{"formula": "ordered Al₀.₇₅In₀.₂₅", "sg": "I4/mmm", "xc": "PBE+D3(BJ)", "DOS at the Fermi level [states/eV per atom]": 0.438, "mean Fermi speed [10⁵ m/s]": 14.34}
{"formula": "BaSrTi2O6", "sg": "P4/mmm", "xc": "SCAN", "remark": "doubtful", "mh* (harmonic average over directions) [m_0]": 1.196}
{"formula": "Ba2FeTaO6", "sg": "P4/mmm", "xc": "PET-OMat-S (machine-learned potential)", "bulk modulus [GPa]": 142}
{"formula": "rhombohedral antimony selenide", "xc": "LDA", "mean atomic volume [Å³/atom]": 26.3, "experiment": "Sb2Se3 (Pnma): volume 27.09 Å³/atom (diffraction)"}
{"formula": "Ti3Pt3GeSi2", "sg": "P-62m", "case": "+2% biaxial strain in the (0001) plane", "xc": "r²SCAN", "a-axis lattice constant [Å]": 6.560, "c-axis lattice parameter [Å]": 3.736, "ρ_calc [g/cc]": 10.23, "average nearest-neighbor distance ⟨dNN⟩ [Å]": 2.529, "shortest Ge–neighbor distance in the first coordination shell [Å]": 2.590, "longest Ge bond length in the first coordination shell [Å]": 2.710}
{"formula": "manganese ditelluride (MnTe₂)", "sg": "Pa3̄", "xc": "LAK", "theoretical band gap [eV]": 0.00}
{"formula": "Zn3SSeTe", "sg": "P3m1", "case": "-0.75% biaxial strain in the (0001) plane", "xc": "PET-OMat-S (machine-learned potential)", "elastic strain energy [meV per atom]": 0.898, "mean in-plane normal stress in the tension-positive convention [GPa]": -0.806}
{"formula": "Ti3Ir3GeSi2", "sg": "P-62m", "xc": "PET-OMat-S (machine-learned potential)", "mean atomic volume [Å³/atom]": 15.0}
{"formula": "rock-salt SrTe", "sg": "Fm-3m", "case": "-3.6% biaxial strain in the (111) plane, other dimensions held", "xc": "PBEsol", "elastic strain energy [meV per atom]": 25.62, "mean in-plane normal stress in the tension-positive convention [GPa]": -3.411}
{"formula": "GeTiCSn", "sg": "Pmm2", "case": "+1% (001) biaxial strain", "xc": "LDA", "density of electronic states g(E) within roughly 0.2 eV on either side of the Fermi level [states/eV per atom]": 0.658}
{"formula": "In3As2Sb", "sg": "Cm", "xc": "PBE", "average distance from the In site to its 4 nearest neighbors [Å]": 2.748}
{"formula": "ordered Cr₃P₀.₅As₁.₅", "sg": "Cmc2₁", "xc": "PBE", "max. atomic spin moment ms [Bohr magnetons]": 2.450}
{"formula": "CaMn₂O₄", "sg": "C2/c", "xc": "MACE-MPA-0 (machine-learned potential)", "mean atomic volume [Å³/atom]": 12.3, "experiment": "CaMn2O4 (Pbcm): volume 10.84 Å³/atom (280 K, diffraction)"}
{"formula": "Au₃Sb₄Sn₂", "sg": "P3̄m1", "xc": "PBEsol", "lowest Γ-point phonon frequency excluding acoustic modes (imaginary reported as negative) [1/cm]": 30.73}
{"formula": "Ti₂Nb₄C₃", "sg": "P3̄m1", "xc": "PW91", "remark": "doubtful", "density of electronic states g(E) within roughly 0.2 eV on either side of the Fermi level [states/eV per atom]": 0.727}
{"formula": "LiAgTa₂O₆", "sg": "R3", "case": "-1.5% (0001) biaxial strain", "xc": "PBEsol", "out-of-plane strain normal to (0001) [%]": 1.248}
{"formula": "LuScTa₂O₈", "sg": "P2", "case": "-1.6% (001) biaxial strain", "xc": "MACE-MPA-0 (machine-learned potential)", "elastic strain energy [meV per atom]": 5.435, "mean in-plane normal stress in the tension-positive convention [GPa]": -4.513}
{"formula": "anti-Ruddlesden-Popper Sr₄P₂O", "case": "+3% (001) biaxial strain", "xc": "revPBE+D3(BJ)", "electron band mass [m_0]": 0.32}
{"formula": "In₄AlSbAs₄", "sg": "Cm", "xc": "SevenNet-l3i5 (machine-learned potential)", "ΔEf [eV/atom]": -0.25}
{"formula": "Hf₂TiC₂O", "sg": "I4/mmm", "xc": "SevenNet-0 (machine-learned potential)", "bulk modulus [GPa]": 232}
{"formula": "ordered Sb₂S₁.₅Te₁.₅", "sg": "C2/m", "case": "+2% (001) biaxial strain", "xc": "r2SCAN+D3(BJ)", "a-axis lattice constant [Å]": 21.07, "unit cell dimension b [Å]": 4.166, "c-axis lattice parameter [Å]": 6.865, "ρ_calc [g/cc]": 5.344, "average nearest-neighbor distance ⟨dNN⟩ [Å]": 2.758, "shortest Te–neighbor distance in the first coordination shell [Å]": 2.972}
{"formula": "Nd₂FeO₄", "sg": "I4/mmm", "xc": "CHGNet 0.3.0 (machine-learned potential)", "lowest Γ-point phonon frequency excluding acoustic modes (imaginary reported as negative) [1/cm]": -87.81}
{"formula": "LaPb2TaO6", "sg": "C2/m", "case": "+2.4% biaxial strain in the (001) plane, other dimensions held", "xc": "PBE", "mh* (harmonic average over directions) [m_0]": 0.954}
{"formula": "ScBiO₃", "sg": "R32", "xc": "PBEsol", "mean atomic volume [Å³/atom]": 13.8, "experiment": "ScBiO3 (C2): volume 13.73 Å³/atom (diffraction)"}